formula & symmetry & case & experimental value & theory & remark & result \\
\hline
Ti$_4$C$_3$N & Pm-3m & lattice fixed to that of Hf$_4$C$_3$N & - & PBE & - & electronic DOS in a window of about ±0.2 eV centered on the Fermi energy 0.288 states/eV per atom; arithmetic mean of the Voigt and Reuss shear moduli 96.60 GPa; Hill-averaged Young's modulus 216.7 GPa; elastic modulus C$_{11}$ 166.4 GPa; elastic modulus C$_{12}$ 59.87 GPa; elastic modulus C$_{44}$ 143.8 GPa \\
Cu$_2$SSe & P-6m2 & under 12 GPa pressure & - & PBE & - & atomic volume 16.8 Å³/atom \\
TiSiC$_2$ & P3m1 & +1.5% strain applied along the [1-100] axis & - & r2SCAN & - & strain-induced change in total energy 2.462 meV atom⁻¹; uniaxial stress (tension positive) 4.571 GPa \\
GeBi$_2$Se$_2$Te$_2$ & - & 2D sheet & - & PBEsol & - & lowest optical-branch frequency at the BZ center (negative for an imaginary mode) 32.98 cm⁻¹ \\
LaRh3B & Pm-3m & - & band gap 0 eV (a metal, no gap) & PBE & - & theoretical E$_{gap}$ 0.00 eV \\
WMo$_2$C$_3$ & P-6m2 & under 3 GPa pressure & - & PBEsol & - & atomic volume 10.1 Å³/atom \\
Sc$_3$TiN$_4$ & Pm-3m & -1.5% (110) biaxial strain & - & PBE & - & strain-induced change in total energy 7.989 meV atom⁻¹; half-trace of the in-plane stress tensor (compression negative) -7.803 GPa \\
HfNi5 & F-43m & - & - & r²SCAN+rVV10 & - & electronic DOS in a window of about ±0.2 eV centered on the Fermi energy 0.986 states/eV per atom \\
PtCrO$_2$ & R-3m & - & - & PET-OMat-S (machine-learned potential) & not the ground state & atomic volume 11.7 Å³/atom \\
Sr2RuSnO6 & C2/m & +2% uniaxial strain along [001] & - & PBE & - & atomic volume 13.3 Å³/atom \\
RuFe3C4 & R3 & -1.5% biaxial strain in the (11-20) plane & - & GLLB-SC & doubtful & CBM effective mass 1.32 m_e \\
VMoSe$_3$Te & P3m1 & lattice fixed to that of WMoSe$_3$Te & - & r2SCAN & - & net magnetic moment μ 0.17 μB/atom \\
Cs & P63/mmc & - & Cs (Im-3m): volume 110.45 Å³/atom (5 K, diffraction) & MS2 & - & atomic volume 120.7 Å³/atom \\
Li2Mn3VO8 & C2/m & - & - & PBE & - & ΔH$_f$ -1.99 eV/atom \\
cubic PbTiO$_3$ & Pm-3m & - & - & LDA & doubtful & CBM effective mass 0.67 m_e \\
Mn & Fm-3m & - & Mn (I-43m): volume 12.21 Å³/atom (298 K, diffraction) & r²SCAN+rVV10 & doubtful & atomic volume 10.4 Å³/atom \\
Y2GaScP4 & P3m1 & at 3 GPa & - & PBE & - & lattice parameter along the a axis 4.518 angstrom; unit cell dimension c 11.16 angstrom; mass density 3.504 g/cc; avg. NN distance r$_{NN}$ 2.566 angstrom; mean first-shell distance at the P site 2.638 angstrom \\
InGa$_5$N$_6$ & P31m & -1% (10-10) biaxial strain & - & PET-MAD-S 1.6+D3(BJ) (machine-learned potential) & - & atomic volume 11.7 Å³/atom \\
Ba$_2$LaSbO$_6$ & R-3 & +2% (0001) biaxial strain & - & PBE & - & strain along the (0001) plane normal -1.736 % \\
TaWMoP$_3$ & P-6m2 & - & - & PBEsol & - & ΔH$_f$ -0.75 eV/atom \\
GaAl$_2$As$_2$Sb & P3m1 & - & - & PET-OMAD-S (machine-learned potential) & - & atomic volume 24.9 Å³/atom \\
Ag2Cu3NiSn2 & R3m & at 3 GPa & - & PBE & - & atomic volume 15.7 Å³/atom \\
LiScO$_2$ & Pnma & - & - & PBEsol & - & arithmetic mean of the Voigt and Reuss shear moduli 45.53 GPa; Hill-averaged Young's modulus 118.3 GPa; Poisson's ratio (Hill) 0.299; polycrystalline longitudinal sound velocity 7.251 km s⁻¹; aggregate shear-wave velocity V$_S$ 3.882 km s⁻¹ \\
rock salt HfC & Fm-3m & - & bulk modulus 241 GPa (298 K) & PBE & - & K$_0$ 241 GPa \\